| crystal | symmetry | case | measured | theory | remark | ΔH_f [eV per atom] |
|---|---|---|---|---|---|---|
| TaWS2Se2 | - | freestanding sheet | - | MS2 | doubtful: it includes the strain energy of another functional's geometry | -0.81 |
| T2-Mo5B2Si | - | - | - | LDA | doubtful: it includes the strain energy of another functional's geometry | -0.45 |
| ordered AlP0.25As0.75 | I-42m, tetragonal | - | - | PET-OMAD-S (machine-learned potential) | - | -0.46 |
| cubic Mn3Ga | Fm-3m, cubic | - | - | PBEsol | not the ground state | -0.02 |
| Fe2PdNi9 | Cmmm, orthorhombic | - | - | TPSS | doubtful: it includes the strain energy of another functional's geometry | -0.04 |
| SnTi3Se8 | P-4 | - | - | PBEsol | - | -0.66 |
| ordered Ta0.125Nb0.875N | Fmm2, orthorhombic | - | - | PBEsol | - | -1.38 |
| TiCu | Pmma, orthorhombic | - | TiCu (P4/nmm): formation enthalpy = -22.25 kJ/mol (calorimetry) | PBE | - | -0.07 |
| eta2-AlCu | - | started as C2/m | formation enthalpy = -9.5 kcal/mol (298 K) | r2SCAN | - | -0.24 |
| MgSiN2 | P3m1, trigonal | - | - | MACE-MPA-0 (machine-learned potential) | - | -0.88 |
| ScInAl4N6 | Cm, monoclinic | - | - | TPSS | doubtful: it includes the strain energy of another functional's geometry | -1.24 |
| Hf5C5O2 | C2/m, monoclinic | - | - | PBEsol | - | -1.36 |
| Ga2AlP2N | P3m1, trigonal | - | - | PBEsol | - | -0.37 |
| TaPbS2 | P63/mmc, hexagonal | - | - | PBE | doubtful: it includes the strain energy of another functional's geometry | -0.89 |
| SnSiS4 | C2 | - | - | PBEsol | - | -0.41 |
| 2H Cu3Al martensite | - | - | Cu3Al (phase not stated): formation enthalpy = -0.182 eV/atom (298 K) | PBE | - | -0.19 |
| K2Cr2Al2O7 | P-3m1, trigonal | - | - | PBE+U | - | -2.40 |
| WV2 | Fd-3m | - | - | PET-OMAD-S (machine-learned potential) | - | -0.04 |
| AuInSn | P3m1 | - | - | PET-OMat-S (machine-learned potential) | doubtful: it relaxed to a cell whose proportions differ from the given one's by over 8% | -0.13 |
| Sr2Fe2As3 | C2/m, monoclinic | - | - | PBE | - | -0.60 |
| Pt3Zn3Bi2 | Pmm2 | - | - | PET-OMat-S (machine-learned potential) | - | -0.11 |
| CaSi | Fm-3m, cubic | - | CaSi (Cmcm): formation enthalpy = -99.2 kJ/mol (give or take 0.023, at 298 K, from vapour pressures by Knudsen effusion) | MACE-MPA-0 (machine-learned potential) | - | 0.19 |
| In5AlN2Sb4 | P3m1, trigonal | - | - | PET-OMAD-S (machine-learned potential) | - | 0.20 |
| R-Nb2O5 | - | - | Nb2O5 (phase not stated): formation enthalpy = -462.96 kcal/mol (298 K) | AM05 | - | -2.68 |